DFT results

Cs2Na2HgSb2 (R-3m, rhombohedral)
functional: PET-MAD-S 1.6 (machine-learned potential)
remark: without LO-TO splitting
highest-frequency Γ mode without LO–TO splitting: 195 cm^-1

SrV2MoO8 (C2/m, monoclinic), -2.25% biaxial strain in the (010) plane, other dimensions held
functional: GGA-PBEsol
magnetization M: 0.07 μ_B/atom

Y2H2FBr3 (P3m1, trigonal)
functional: r²SCAN+D3(BJ)
average electron effective mass: 2.12 m_e

ScV2B6 (P63/mmc, hexagonal)
functional: LAK
remark: doubtful: it includes the strain energy of another functional's geometry
ΔE relative to the P6/mmm ordered structure (50% unlike pairs): -5.761 meV/atom

YPd2Al3 (P6/mmm, hexagonal)
functional: PET-OMat-S (machine-learned potential)
G_Hill: 58.64 GPa
VRH-averaged elastic modulus E: 149.9 GPa
stiffness matrix element C11: 178.7 GPa
stiffness matrix element C12: 65.96 GPa
stiffness matrix element C13: 79.55 GPa
stiffness matrix element C33: 213.4 GPa

MgLaAlO4 (Aem2, orthorhombic)
functional: GGA-PBEsol
atomic volume: 13.0 Å³ per atom

Ti8Ir3Cu5 (P4mm, tetragonal)
functional: GGA-PBEsol
N(E) within ~0.4 eV of EF: 0.885 states/eV per atom

WC-type RuB, -0.8% uniaxial strain along [11-20]
functional: TPSS
N(E) within ~0.2 eV of EF: 0.273 states/eV per atom
average Fermi velocity: 6.672 10⁵ m/s

TiWAlC (P-6m2)
functional: r²SCAN
ΔHf: -0.50 eV per atom

AlGaS2Se (Cmc21), -0.8% biaxial strain in the (010) plane
functional: r²SCAN+D3(BJ)
harmonic mean of the directional hole effective masses: 0.907 m_e
energy relative to the unstrained structure: 1.543 meV/atom
half-trace of the in-plane stress tensor (compression negative): -1.443 GPa

ScSnBr5 (Immm, orthorhombic)
functional: WC
average electron effective mass: 0.61 m_e

Ru2CuNiAl4 (P4mm, tetragonal)
functional: r²SCAN+rVV10
computed band gap: 0.00 eV

Bi2Se2Te (R3m, rhombohedral)
functional: GFN1-xTB (tight binding)
atomic volume: 27.1 Å³ per atom
experiment: Bi2Se2Te (R-3m): volume 29.43 Å³/atom (diffraction)

C4H9NO4Se (Pc, monoclinic), +0.8% biaxial strain in the (001) plane
functional: HSE06+D3(BJ)
computed smallest valence-to-conduction band gap at the same k-point: 5.305 eV
harmonic mean of the directional hole effective masses: 2.343 m_e

UPb (Pm-3m, cubic)
functional: HSE
magnetization M: 1.86 μ_B/atom

Pb7S5Se2 (R-3m, rhombohedral)
functional: MS2
computed smallest valence-to-conduction band gap at the same k-point: 0.484 eV

B2 IrAl
functional: DFT-LDA
N(E) within ~0.2 eV of EF: 0.299 states/eV per atom

ZrPtPb (F-43m)
functional: AM05
lowest q = 0 optical phonon frequency ν_opt (minus sign if imaginary): 145.9 cm^-1

NaAgTlPO4 (I-4, tetragonal), on the lattice of KNaTlPO4
functional: r²SCAN
average electron effective mass: 0.66 m_e

C4H5F2NO2 (P21/c, monoclinic), at 3 GPa
functional: rVV10
remark: doubtful
harmonic mean of the directional hole effective masses: 7.343 m_e

C4Br4S3 (P-1), +0.75% biaxial strain in the (010) plane
functional: rVV10
remark: doubtful
average electron effective mass: 1.49 m_e

NaAc2OsSe6 (Fm-3m, cubic)
functional: DFT-LDA
computed band gap: 0.00 eV

PbH3Br (Cmc21), at 7.5 GPa
functional: DD-r²SCANH
computed band gap: 4.30 eV

CdIn7 (Fm-3m, cubic)
functional: GGA-PBEsol
atomic volume: 25.0 Å³ per atom

Cd2Hg2Te3S (P1, triclinic), -2% uniaxial strain along [001]
functional: mBEEF
energy relative to the unstrained structure: 1.135 meV/atom
uniaxial stress (tension positive): -0.506 GPa

TiNbN (P4/nmm), on the lattice of ZrNbN
functional: PET-OMat-S (machine-learned potential)
G_Hill: 56.49 GPa
VRH-averaged elastic modulus E: 147.0 GPa
stiffness matrix element C11: 181.8 GPa
stiffness matrix element C12: 49.81 GPa
stiffness matrix element C13: 104.2 GPa
stiffness matrix element C33: 305.9 GPa

Pb3MgS4 (P4/mmm), +1% biaxial strain in the (001) plane
functional: SCAN
computed smallest valence-to-conduction band gap at the same k-point: 0.630 eV

α-TiAu, -1% biaxial strain in the (001) plane
functional: BEEF-vdW
N(E) within ~0.2 eV of EF: 0.525 states/eV per atom
average Fermi velocity: 4.030 10⁵ m/s
energy relative to the unstrained structure: 1.575 meV/atom
half-trace of the in-plane stress tensor (compression negative): -1.332 GPa

NiPdSn2S6 (Cm), on the lattice of PdPtSn2S6
functional: r²SCAN+rVV10
computed band gap: 0.89 eV

LaLi3Al2 (P6/mmm, hexagonal)
functional: r²SCAN
remark: doubtful: the cells may differ in a second way, such as a distortion that only some of them made, so their differences needn't come from the stated change
N(E) within ~0.2 eV of EF: 0.646 states/eV per atom

Zn4SSeTe2 (P-4m2, tetragonal)
functional: Stillinger-Weber (force field)
stiffness matrix element C44: 37.42 GPa
Poisson's ratio (Voigt–Reuss–Hill average): 0.323
polycrystalline longitudinal sound velocity: 4.903 km/s
S-wave velocity of the polycrystalline material: 2.505 km/s
θD^el: 286.1 K

NaLaIn2Cl6 (R3, rhombohedral)
functional: B3PW91
computed smallest valence-to-conduction band gap at the same k-point: 5.162 eV